Calculated properties

crystal & space group & case & method & remark & result & measured \\
\hline
tetragonal Al4 Ba1 & I4/mmm & - & PBEsol & - & softest optical mode frequency at q = 0 (negative if unstable) 79.20 cm^-1 & - \\
triclinic Au1 Cl1 I2 K4 & P$\bar{1}$ & - & HSE06 & - & cell volume per atom 41.1 Å³/atom & - \\
triclinic C$_{20}$H$_{17}$N$_{3}$O$_{3}$ & P1 & at 1 GPa & LDA & doubtful & CBM effective mass 4.16 m0 & - \\
Al2TaC2 & Immm & at 4.5 GPa & LDA & - & DOS near E$_{F}$ (about ±0.2 eV) 0.420 states/eV per atom & - \\
cubic Au1 Bi1 Sn1 & F$\bar{4}$3m & - & BEEF-vdW & - & formation energy per atom -0.02 eV atom⁻¹ & - \\
Ru3Pt2Ni & P3m1 & - & PBEsol & - & formation energy per atom 0.06 eV atom⁻¹ & - \\
tetragonal Ag4 Al5 Cu1 & P4/mmm & - & MACE-MPA-0 (machine-learned potential) & - & cell volume per atom 16.0 Å³/atom & - \\
monoclinic Se2 Te2 Ti1 Zr1 & C2/m & on the lattice of HfZrSe2Te2 & optB88-vdW & - & DOS near E$_{F}$ (about ±0.2 eV) 0.282 states/eV per atom & - \\
triclinic C$_{36}$H$_{32}$O$_{4}$ & P$\bar{1}$ & at 3 GPa & rVV10 & - & lattice parameter along the a axis 7.883 Å; lattice constant b 8.567 Å; c-axis lattice parameter 9.684 Å; crystallographic density D$_{x}$ 1.534 g/cm3; average nearest-neighbor distance 1.151 Å; shortest H–neighbor distance in the first coordination shell 1.083 Å & C36H32O4 (P-1): a = 8.496, b = 9.22, c = 10.151 Å (single crystal, 293 K, single-crystal X-ray diffraction, on the paper's own axes) \\
cubic Co2 Ge1 Mn1 & Fm$\bar{3}$m & - & LDA & - & DOS near E$_{F}$ (about ±0.2 eV) 0.354 states/eV per atom; average v$_{F}$ 4.648 10⁵ m/s; near-E$_{F}$ spin polarization 82.06 %; largest atomic spin magnetic moment 2.898 μ_B & ordered moment 3.61 μB (for Mn, spin moment, neutron scattering) \\
orthorhombic Al1 Bi1 Pd6 & Amm2 & - & r2SCAN & - & formation energy per atom -0.44 eV atom⁻¹ & - \\
RaMnSeO6 & P312 & at 6 GPa & r2SCAN & - & largest atomic spin magnetic moment 2.754 μ_B & - \\